Simulation summary

crystal  symmetry  system  theory  remark  result  expt.
cubic gallium nitride  -  under biaxial strain of -3% in the (110) plane, other dimensions fixed  r2SCAN+D3(BJ)  -  strain energy per atom 33.55 meV/atom; average of the two in-plane principal stresses (tension taken as positive) -16.59 GPa  -
intermetallic PtAu  P4/nmm  (4,4) superlattice  EAM (force field)  -  cell volume per atom 16 Å3/atom  -
zinc-blende CdTe  F-43m  +1% biaxial strain in the (111) plane  PBEsol  -  cell volume per atom 35 Å3/atom  unstrained CdTe (F-43m): volume = 34.01 Å³/atom (diffraction)
potassium calcium magnesium arsenide K₂CaMgAs₂  P4̄m2  -  PBEsol  doubtful  average ε_∞ 6.527; direction-averaged lattice contribution to the thermal conductivity at 300 K 1.707 W/m-K; κ_L (⊥ c, 300 K) 1.984 W/m-K; κ_L,c(300 K) 1.155 W/m-K; directionally averaged lattice thermal conductivity at 300 K without isotope scattering 1.720 W/m-K; isotropically averaged refractive index n(λ → ∞) 2.555  -
ilmenite lithium niobate  -  under biaxial strain of -2% in the (112̄0) plane  optB88-vdW  -  strain energy per atom 4.629 meV/atom; average of the two in-plane principal stresses (tension taken as positive) -3.353 GPa  -
vanadium digermanide  I4/mmm  -  PET-MAD-S 1.6 (machine-learned potential)  -  frequency of the lowest Γ-point optical mode (negative values denote imaginary frequencies) 173.9 cm⁻¹  -
Fe2Al3Ga  C2  -0.5% biaxial strain in the (001) plane  PBEsol+SOC  -  calculated smallest direct gap 0.645 eV  -
Al₂InPAs₂  P3m1  uniaxial [0001] strain of +1%  r2SCAN  -  lattice parameter a 4.052 Å; unit-cell edge length c 10.09 Å; calculated density 4.048 g/cm³; mean nearest-neighbour (NN) spacing 2.453 Å; shortest In–neighbor distance in the first coordination shell 2.569 Å; largest In–ligand distance in the first coordination shell 2.647 Å  -
Ta₃CN₂  Ima2  -  PBEsol  -  electronic density of states near the Fermi level (within about 0.4 eV) 0.234 states/eV per atom  -
gallium aluminum antimonide GaAlSb₂  Pmm2  -  MGGAC  -  harmonic mean of the directional hole effective masses 0.208 m_e  -
hafnium niobium vanadium nitride HfNb₃V₂N₆  P3m1  -  PBEsol  -  cell volume per atom 10 Å3/atom  -
calcium cobalt germanide CaCo₂Ge₂  I4/mmm  -  HSE06  -  electronic density of states near the Fermi level (within about 0.2 eV) 0.223 states/eV per atom  -